Calculated properties

When LaCu2 (P6/mmm) is measured, the volume is 20.76 Å³/atom (diffraction). With PBE+D3, we obtain for LaCu2 (space group P6/mmm) a volume of 20 Å3/atom.
When NaNO2 (Imm2) is measured, the bulk modulus is 21.9 GPa (single crystal, X-ray diffraction in a diamond anvil cell). With r2SCAN, Reuss's bound, as under hydrostatic pressure, we obtain for ferroelectric sodium nitrite a K0 of 29 GPa.
In experiments on CrN (Fm-3m), the volume is 8.92 Å³/atom (diffraction). With PBEsol, we obtain for rock salt chromium mononitride (space group Fm-3m) a volume of 8 Å3/atom.
In experiments on Pd2In3 (P-3m1), a = 4.52, c = 5.49 Å (D5_13). Calculations on Pd2In3 (space group P-3m1) with SCAN yield a unit cell dimension a of 4.528 Å and a c-axis length of 5.537 Å.
With r2SCAN, we obtain for Ba2BiInS5 (space group Cmc21) a formation energy from the elements of -1.5 eV per atom.
Experiment gives K (Im-3m) a bulk modulus of 3.2 GPa (experimental value quoted from Kittel's table). Calculations on bcc potassium metal with PBEsol yield a K0 of 4 GPa.
In the lab, KF (Fm-3m) shows a formation enthalpy of -134.5 kcal/mol (298 K). With r2SCAN-L, we obtain for KF (space group Fm-3m) a formation energy from the elements of -2.8 eV per atom.
Experiment gives MgB2 (P6/mmm) a formation enthalpy of -13.3 kcal/mol (298 K). Calculations on AlB2-type MgB2 (space group P6/mmm) with r2SCAN yield a formation energy from the elements of -0.2 eV per atom.